First-principles data

## Sc10Ti13N27 [C2/m]
GGA-PBEsol results
bulk modulus: 199 GPa

## SrGdMnRhO6 [Pc]
r2SCAN+U results
bulk modulus: 181 GPa

## NdCo3Ga2 [Cmmm]
r2SCAN meta-GGA results
bulk modulus: 110 GPa

## La2Re2O7 [Fd-3m]
r2SCAN meta-GGA results
bulk modulus: 194 GPa

## SrCaFe3RuSi4 [P4/nmm]
r2SCAN meta-GGA results
bulk modulus: 83 GPa

## Na5LiB6O12 [C2]
r2SCAN meta-GGA results
bulk modulus: 161 GPa

## VCo4H5 [I4/m]
GGA-PBEsol results
bulk modulus: 250 GPa

## BiCuSe2 [P3m1]
r2SCAN+rVV10 results
bulk modulus: 68 GPa

## MnFeSn [Pnma]
r2SCAN meta-GGA results
bulk modulus: 63 GPa

## BaRh2Si2 [I4/mmm]
r2SCAN meta-GGA results
bulk modulus: 77 GPa

## Ti13Mn5Cu6O4 [Cm]
r2SCAN meta-GGA results
bulk modulus: 147 GPa

## RaTi2Sb2 [I4/mmm]
r2SCAN meta-GGA results
bulk modulus: 45 GPa

## Li4Ni3Pd3Nb2O16 [P1]
r2SCAN+U results
bulk modulus: 138 GPa

## BFO [Pc]
r2SCAN+U results
bulk modulus: 83 GPa
measured: BiFeO3 (R3c): bulk modulus = 100 GPa (powder, synchrotron XRD in a diamond anvil cell at room temperature)

## praseodymium(III) hydride [Pmmn]
r2SCAN meta-GGA results
bulk modulus: 76 GPa

## ordered Rb0.75K0.25BF4 [Pm]
r2SCAN meta-GGA results
bulk modulus: 21 GPa

## FeSnO(BO3) [Pnma]
r2SCAN+U+rVV10 results
bulk modulus: 88 GPa

## LiScVO4 [Cmcm]
r2SCAN meta-GGA results
bulk modulus: 125 GPa

## Cu9Mg8Fe3Sb4O27 [P-62m]
r2SCAN+U results
bulk modulus: 138 GPa

## NiSbP [Cc]
r2SCAN meta-GGA results
bulk modulus: 81 GPa

## MgReN3 [Cmme]
r2SCAN meta-GGA results
bulk modulus: 105 GPa

## MgNi3S4 [R-3m]
r2SCAN meta-GGA results
bulk modulus: 102 GPa

## Mg2Rh5AlB2 [P4/mbm]
r2SCAN meta-GGA results
bulk modulus: 198 GPa

## SrLaCrTcO6 [P21]
r2SCAN+U results
bulk modulus: 180 GPa

## Mn3Fe4F18 [I-43m]
r2SCAN+U+rVV10 results
bulk modulus: 113 GPa

## Bi2Sb2S3 [R-3m]
r2SCAN+D4 results
bulk modulus: 32 GPa

## L12 Ni3Cu
r2SCAN meta-GGA results
bulk modulus: 206 GPa

## LiMg2AlTe4 [I-42m]
r2SCAN+rVV10 results
bulk modulus: 35 GPa

## ScHf2Ni9 [R-3m]
GGA-PBEsol results
bulk modulus: 189 GPa

## OI-TiO2 [Pbca]
r2SCAN meta-GGA results
bulk modulus: 247 GPa
measured: TiO2 (phase not stated): bulk modulus = 214 GPa (adiabatic)

## SmRu2Si2 [I4/mmm], non-spin-polarized
r2SCAN meta-GGA results
bulk modulus: 151 GPa

## Ca3PN [Pm-3m]
r2SCAN meta-GGA results
bulk modulus: 69 GPa